{"formula": "Mo2Se3Te", "sg": "P3m1", "case": "-3% biaxial strain in the (0001) plane, other dimensions held", "xc": "PBE+D3(BJ)", "remark": "without LO-TO splitting", "ω_max(Γ) [cm^-1]": 352}
{"formula": "orthorhombic niobium titanium silicide (NbTi₃Si₄)", "sg": "Pmmm, orthorhombic", "case": "+2.4% biaxial strain in the (001) plane, other dimensions held", "xc": "DFT (PBEsol)", "mean distance to the closest neighbouring atom [Å]": 2.615, "smallest first-neighbour distance of silicon [Å]": 2.598, "d_max from Si to its first coordination shell [Å]": 2.930}
{"formula": "monoclinic tantalum ruthenium nitride (Ta₄Ru₂N₃)", "sg": "C2/m, monoclinic", "xc": "DFT (PBEsol)", "density of states within about 0.2 eV of the Fermi energy [states/eV per atom]": 0.596}
{"formula": "cubic ordered Sn₀.₅Ge₀.₅", "sg": "F4̄3m, cubic", "case": "+2.25% shear strain between [110] and [001]", "xc": "DFT (PBE)", "density of states within about 0.2 eV of the Fermi energy [states/eV per atom]": 0.058, "E_strained − E_unstrained [meV/atom]": 1.463, "shear stress component [GPa]": 0.731}
{"formula": "cubic LiCaSn₂ intermetallic", "sg": "F4̄3m, cubic", "xc": "DFT (PBEsol)", "density of states within about 0.2 eV of the Fermi energy [states/eV per atom]": 0.461, "average Fermi velocity [10⁵ m/s]": 5.628}
{"formula": "monoclinic ordered ZnHf₀.₅Ti₀.₅O₃", "sg": "C2/m, monoclinic", "xc": "MACE-MPA-0 (machine-learned potential)", "volume [Å3/atom]": 12.7}
{"formula": "tetragonal rubidium cadmium antimonide (RbCdSb)", "sg": "P4/nmm, tetragonal", "xc": "DFT (PBEsol)", "lowest zone-center optical phonon frequency (negative if imaginary) [cm^-1]": 35.84}
{"formula": "rock-salt SrS", "sg": "Fm3̄m, cubic", "case": "+3% uniaxial strain along [001], other dimensions held", "xc": "DFT (PBEsol)", "remark": "doubtful", "conduction-band effective mass [m_0]": 0.41}
{"formula": "cubic gold indium chromium sulfide (AuInCr₄S₈)", "sg": "F4̄3m, cubic", "case": "spins ferromagnetic", "xc": "DFT (PBEsol)", "volume [Å3/atom]": 18.3}
{"formula": "V2CN", "sg": "P4/mmm", "xc": "r2SCAN meta-GGA", "lowest zone-center optical phonon frequency (negative if imaginary) [cm^-1]": 206.6}
{"formula": "CuTlSe2", "sg": "I-42d", "case": "+0.75% biaxial strain in the (001) plane", "xc": "DFT (PBEsol)", "volume [Å3/atom]": 25.2, "expt.": "unstrained CuTlSe2 (I-42d): volume 24.81 Å³/atom (diffraction)"}
{"formula": "Cu2InAlO4", "sg": "P-3m1", "case": "at 1.5 GPa", "xc": "DFT (PBE)", "(V − V_0)/V_0 [%]": -1.132}
{"formula": "cubic Ru", "sg": "Im3̄m, cubic", "xc": "SevenNet-l3i5 (machine-learned potential)", "remark": "doubtful: the cell is unstable against strain in DFT", "Voigt–Reuss–Hill shear modulus [GPa]": 43.46, "Young's modulus (Voigt–Reuss–Hill average) [GPa]": 123.8, "elastic stiffness c11 [GPa]": 276.0, "elastic stiffness c12 [GPa]": 273.7, "elastic stiffness c44 [GPa]": 139.2, "ν_VRH": 0.425, "expt.": "Ru (hcp, P63/mmc): Young's modulus 414 GPa (293 K, static), Poisson's ratio 0.251; Ru (hexagonal, P63/mmc): shear modulus 170 GPa (293 K)"}
{"formula": "trigonal scandium aluminum nitride (Sc₂AlN₃)", "sg": "P3̄m1, trigonal", "case": "P3m1 order with 33% unlike pairs", "xc": "PBE0", "computed electronic band gap [eV]": 2.02}
{"formula": "W3TiS6Se2", "sg": "P3m1", "xc": "r2SCAN meta-GGA", "remark": "doubtful: it includes the strain energy of another functional's geometry", "formation energy per atom [eV atom⁻¹]": -0.91}
{"formula": "TaCo3", "sg": "R-3m", "case": "+4.5% uniaxial strain along [0001], other dimensions held", "xc": "DFT (PBEsol)", "density of states within about 0.4 eV of the Fermi energy [states/eV per atom]": 1.237, "E_strained − E_unstrained [meV/atom]": 35.62, "σ (uniaxial, tension positive) [GPa]": 21.00}